DFT results

formula & space group & case & method & remark & atomic volume [Å^3/atom] & lab value \\
\hline
BiScSe$_3$ & P2$_1$/m, No. 11 & - & DFT-r2SCAN & - & 28.2 & - \\
BrClF$_2$K$_2$ & I4mm, No. 107 & - & r2SCAN0 & - & 22.8 & - \\
SSeSn$_2$ & C2/m, No. 12 & - & DFT-r2SCAN & - & 25.9 & - \\
Ba$_2$NbO$_6$Sn & Fm$\bar{3}$m, No. 225 & - & SCAN+rVV10 & - & 14.8 & - \\
D03-ordered triiron aluminide & - & - & MEAM (force field) & - & 11.9 & - \\
AgIrTi$_4$ & P4/mmm, No. 123 & 4 GPa & DFT-HSE06 & - & 15.8 & - \\
In$_2$NaRbSi$_2$ & P4mm, No. 99 & - & DFT-PBEsol & - & 27.7 & - \\
B3AlP3As & Amm2 & at 4.5 GPa & DFT-PBEsol & - & 13.7 & - \\
Nb$_3$Te$_4$ & P6$_3$/m, No. 176 & - & r2SCAN+SOC & - & 26.5 & volume = 25.69 Å³/atom (diffraction) \\
Zn3Cd2In2S8 & F222 & -1.2% biaxial strain in the (001) plane & DFT (LDA) & - & 21.7 & - \\
Al$_2$GaTi & I4/mmm, No. 139 & - & r2SCAN-L & - & 15.5 & - \\
Be2Zn2SeTe3 & Cm & - & DFT-PBEsol & - & 23.4 & - \\
Al$_2$Co$_2$Si & P$\bar{3}$m1, No. 164 & - & DFT-PBEsol & - & 12.6 & - \\
F$_6$RaSn & R$\bar{3}$, No. 148 & 12 GPa & vdW-DF-cx & - & 12.9 & - \\
rhombohedral β-CCuNS & - & -1% [11$\bar{2}$0] uniaxial strain & DFT-r2SCAN & - & 16.9 & unstrained CCuNS (Pbca): volume = 16.53 Å³/atom (diffraction) \\
Sr2AgZn & P4/mmm & - & DFT-PBEsol & - & 28.3 & - \\
LiAlC & F-43m & - & WC & - & 9.9 & - \\
Pt$_3$Ru$_3$W$_2$ & P$\bar{6}$m2, No. 187 & - & DFT (LDA) & - & 14.2 & - \\
AlO$_6$Sr$_2$W & Fm$\bar{3}$m, No. 225 & - & SG4 & - & 11.5 & - \\
Ge$_2$Mg$_2$N$_3$P & C2, No. 5 & - & DFT-PBEsol & - & 13.7 & - \\
Ge$_4$MnSSe$_4$ & R3m, No. 160 & - & DFT-PBEsol & not the ground state & 20.6 & - \\
Mg$_2$STe & P3m1, No. 156 & - & DFT-PBEsol & - & 27.5 & - \\
C$_3$GeSi$_3$Sn & Cm, No. 8 & - & r2SCAN+SOC & - & 13.8 & - \\
N$_6$Zn & P2$_1$/c, No. 14 & (100) biaxial strain, ε = +1% & r2SCAN+rVV10 & - & 13.5 & - \\